triclinic Ti2SiO6 (P-1); DFT-r2SCAN; volume per atom: 10.8 A^3/atom
ScZrBi (I4/mmm); DFT-PBE; volume per atom: 24.4 A^3/atom
trigonal HgAs2O6 (P-31m); DFT-PBE; volume per atom: 12.0 A^3/atom [experiment: volume = 11.28 Å³/atom (293 K, diffraction)]
tetragonal NaAl2PS6 (I4/mcm); DFT-r2SCAN; volume per atom: 25.6 A^3/atom
monoclinic thallium tin telluride Tl2SnTe2 (Cm); r2SCAN+rVV10; volume per atom: 33.1 A^3/atom
monoclinic cobalt iron oxide CoFe5O8 (P2/c); r2SCAN+U; volume per atom: 10.7 A^3/atom
AgNiMn3O8 (R-3m); r2SCAN+U; volume per atom: 12.2 A^3/atom
hexagonal intermetallic GdIr5 (P6/mmm); DFT-r2SCAN; volume per atom: 17.3 A^3/atom
hexagonal lithium iodide LiI (P63/mmc); r2SCAN+rVV10; volume per atom: 28.5 A^3/atom [experiment: LiI (Fm-3m): volume = 27.00 Å³/atom (diffraction)]
cubic BaSr(O2)3 (Pm-3); DFT-PBE; volume per atom: 15.0 A^3/atom
orthorhombic magnesium beryllium hydride MgBe2H6 (F222); DFT-r2SCAN; volume per atom: 12.0 A^3/atom
CdMn3O4 (P63mc); r2SCAN+U; volume per atom: 14.1 A^3/atom
orthorhombic LiGe4P3 (Amm2); DFT-r2SCAN; volume per atom: 20.9 A^3/atom
rhombohedral BC8N (R3m); r2SCANh; volume per atom: 5.7 A^3/atom
PtBe5 (P63mc); DFT-r2SCAN; volume per atom: 8.8 A^3/atom
hexagonal intermetallic Co2IrPd2 (P-6m2); DFT-r2SCAN; volume per atom: 13.5 A^3/atom
tetragonal silver copper sulfide Ag3CuS2 (I41/a); DFT-r2SCAN; volume per atom: 19.2 A^3/atom [experiment: Ag3CuS2 (I41/amd): volume = 18.41 Å³/atom (diffraction)]
monoclinic thallium chloride TlCl3 (C2/m); rev-vdW-DF2; volume per atom: 28.3 A^3/atom
tetragonal sodium nickel oxide NaNiO2 (I-42d); r2SCAN+U; volume per atom: 12.7 A^3/atom [experiment: NaNiO2 (C2/m): volume = 9.98 Å³/atom (diffraction)]
LiAlSiS4 (I-4); r2SCAN+rVV10; volume per atom: 20.4 A^3/atom
PtSnS (Pca21); DFT-PBE; volume per atom: 19.9 A^3/atom
orthorhombic chromium tantalum tungsten oxide Cr2TaWO8 (Imm2); DFT-r2SCAN; volume per atom: 10.7 A^3/atom
monoclinic Sb2Se2S (P21/m); r2SCAN+rVV10; volume per atom: 28.7 A^3/atom
tetragonal cesium cobalt fluoride CsCoF5 (P4/m); r2SCAN+U; volume per atom: 17.1 A^3/atom